C40 TaSi$_2$, (11$\bar{2}$0) surface plane, film 5.6 angstroms in thickness; r²SCAN+SOC; work function φ: 4.2 eV; vs measured: TaSi2 (P6422): work function 4.75 eV
GeSi7 (space group R3m), neutral Si vacancy (site 7 of 14), 48-atom cell; DFT-LDA; theoretical occupied-unoccupied gap: 0.000 eV
CoNiAs (space group F-43m), (110) surface, 5.7 Å film; r²SCAN+rVV10; D(E) averaged from about 0.2 eV below to about 0.2 eV above E$_F$: 0.644 states/eV per atom
Pt2Ni2Cu2Al9 (space group P-3m1), Sn substituting for Al (next to 6 Ni), 1 in 27; DFT (PBEsol); energy of substitution: 0.9 eV